Computed values

Formula	Symmetry	System	Functional	Remark	Maximum zone-center phonon frequency (no LO-TO splitting) [cm⁻¹]	measured
Ir₃ZnGa₂	P4/mmm, No. 123	-	PET-OMat-S (machine-learned potential)	without LO-TO splitting	243	-
Cs3Au2I	Immm	-2% uniaxial strain along [001]	r2SCAN meta-GGA	without LO-TO splitting	83	-
CuAl2-type FeGe₂	-	at 9 GPa	MACE-MPA-0 (machine-learned potential)	without LO-TO splitting	306	-
ZrAuCu₄	F-43m, No. 216	-	PET-OMat-S (machine-learned potential)	without LO-TO splitting	322	-
KAg3ZrSe4	P-43m	-0.8% uniaxial strain along [110]	HISS	without LO-TO splitting	290	-
fluorite-type PtIn₂	-	(111)-plane biaxial strain: +1.2%	DFT (PBEsol)	without LO-TO splitting	140	-
BaSrS2O8	R-3	at 5 GPa	HSE06 hybrid DFT	without LO-TO splitting	1211	-
rhombohedral LaAlO₃	R-3c, No. 167	(0001)-plane biaxial strain: -1.5%	r2SCAN+D3(BJ)-ATM	without LO-TO splitting	806	-
ScGaAl₂N₄	Cmmm, No. 65	(100)-plane biaxial strain: +2%	r2SCAN meta-GGA	without LO-TO splitting	733	-
BaOsRuO₆	P312, No. 149	-	DFT (PBEsol)	doubtful: the cells may be in different spin or electronic states, so their differences needn't come from the stated change; without LO-TO splitting	643	-
LiZrCu₄	F-43m, No. 216	+3% shear deformation between [110] and [001]	DFT (PBEsol)	without LO-TO splitting	374	-
BaAg₂SiTe₄	I222, No. 23	-	DFT-LDA	without LO-TO splitting	351	-
Ca2Mg3Zn	R-3m	-	AM05	without LO-TO splitting	329	-
SrClBr	R-3m	-1% biaxial strain in the (11-20) plane	DFT (PBEsol)	without LO-TO splitting	176	-
Nb₂GaC MAX phase	-	under biaxial strain of +2.4% in the (10-10) plane, other dimensions fixed	DFT (PBEsol)	without LO-TO splitting	643	-
SrPdCuGe₂	I-4m2, No. 119	at 16 GPa	DFT-LDA	without LO-TO splitting	292	-
Co₃Al₂Ge₂	Immm, No. 71	-	CHGNet 0.3.0 (machine-learned potential)	without LO-TO splitting	279	-
BaSi₂	P6/mmm, No. 191	(11-20)-plane biaxial strain: -1%	HSE06 hybrid DFT	without LO-TO splitting	441	BaSi2 (orthorhombic, Pnma): highest zone-centre phonon = 486 cm⁻¹ (film, Raman microscopy)
AuAlS₂	I4/mcm, No. 140	-	r2SCAN meta-GGA	without LO-TO splitting	494	-
TaNbAu₂	P4/mmm, No. 123	-	DFT-LDA	without LO-TO splitting	204	-
PdAuAgIn	I-4m2, No. 119	-	DFT (PBEsol)	without LO-TO splitting	169	-
InGaSe₂I₂	Cm, No. 8	(010)-plane biaxial strain: +0.75%	r2SCAN+D3(BJ)	without LO-TO splitting	262	-
scheelite-type BaMoO₄	-	(001)-plane biaxial strain: -0.75%	r2SCAN meta-GGA	without LO-TO splitting	910	unstrained BaMoO4 (I41/a): highest zone-centre phonon = 892 cm⁻¹ (spontaneous Raman)
Hf₂GaC	R3m, No. 160	-	DFT (PBEsol)	without LO-TO splitting	616	-
NiCu₄Sn	F-43m, No. 216	-	HSE06 hybrid DFT	without LO-TO splitting	344	-
CaMg₃Se₄	Cm, No. 8	uniaxially strained by -2.4% along [010]	r2SCAN meta-GGA	without LO-TO splitting	308	-
Cu₂HgTiSSe₃	Cm, No. 8	-	r2SCAN meta-GGA	without LO-TO splitting	392	-
Ti₂SSeTe₂	Pm, No. 6	-	r2SCAN+rVV10	without LO-TO splitting	342	-
NaInS₂	P3m1, No. 156	-	PET-MAD-S 1.6 (machine-learned potential)	without LO-TO splitting	305	NaInS2 (rhombohedral layered, R-3m): highest zone-centre phonon = 293 cm⁻¹ (film, 300 K, Raman)
Rh₃Pt₃Au₂Zn₄	I4/mmm, No. 139	uniaxially strained by -0.8% along [001]	r2SCAN meta-GGA	without LO-TO splitting	240	-
CsAg₂Cl₂I	P2₁/m, No. 11	-	MACE-MPA-0 (machine-learned potential)	without LO-TO splitting	187	-
Ag3Cu	I4/mmm	-	DFT (PBEsol)	without LO-TO splitting	193	-